Q: What does r2SCAN give for ScZn$_{4}$Ba$_{3}$LiSi$_{4}$TeO$_{20}$ [C2]?
A: The mass density is 4.69 g/cm^3, the energy above the convex hull of competing phases is 0 meV atom⁻¹ and the crystal binding energy relative to isolated atoms is 5.45 eV/atom.

Q: What does r2SCAN give for the (011) surface of Ho2NiSi3 [Fmmm] (no spin)?
A: The specific surface energy is 1.67 J m⁻².

Q: What does HSE06 give for scandium(III) sulfide (Sc$_{2}$S$_{3}$) [Fddd]?
A: The calculated band gap is 2.00 eV.
When it is measured, the band gap is 2.53 eV (powder, diffuse reflection spectroscopy).

Task: estimate the r2SCAN result for the rubidium manganese selenide RbMn$_{4}$Se$_{8}$ [R$\bar{3}$m].
Answer: B$_{0}$ 19 GPa

Task: estimate the r²SCAN+rVV10 result for the K-Na compound KNa$_{2}$ [Fd$\bar{3}$m].
Answer: mass density 0.97 g/cm^3, energy above the convex hull of competing phases -3 meV atom⁻¹, crystal binding energy relative to isolated atoms 1.07 eV/atom and density of states at the Fermi level 0.56 per eV per atom

Task: estimate the r2SCAN result for the zirconium niobium nitride Zr$_{7}$NbN$_{8}$ [Fm$\bar{3}$m].
Answer: modulus of rigidity 159 GPa and Young's modulus 399 GPa

Q: What does r²SCAN+rVV10 give for the magnesium zinc selenide MgZnSe$_{2}$ [Pmn2$_{1}$]?
A: The calculated direct band gap is 2.49 eV.

Task: estimate the phonons alone in r²SCAN, at 300 K result for the tantalum niobium selenide TaNbSe [P4/nmm].
Answer: electron MFP at room temperature from r²SCAN 3.4 nm